Simulation summary

cubic NiFe (space group Pm-3m) / PBE / magnetic moment 1.7 Bohr magnetons per atom [observed: Fe0.5Ni0.5 (alloy, Fm-3m): saturation moment per atom = 1.69 μB (experimental value quoted from Swartzendruber et al.)]
monoclinic Ge2Sb2S5 (space group Cm), +0.8% uniaxial strain along [001] / r²SCAN / lattice parameter b 5.470 Å / lattice constant c 8.686 Å
FeO (space group Fm-3m) / PBE (remark: doubtful) / B_0 188 GPa [observed: bulk modulus = 150 GPa (wüstite, isothermal, diamond-anvil XRD)]
hexagonal LaCeRu2Sn2 (space group P-6m2) / PET-OMat-S (machine-learned potential) / average volume per atom 23 Å³/atom